Calculated properties

| crystal | symmetry | method | cell volume per atom [Å^3/atom] | experiment |
|---|---|---|---|---|
| Ta₄C₃SCl | R3m, rhombohedral | DFT (PBEsol) | 13.7 | - |
| ZrO₂ | Pbcn, orthorhombic | r2SCAN meta-GGA | 12.4 | ZrO2 (P21/c): volume 11.72 Å³/atom (diffraction) |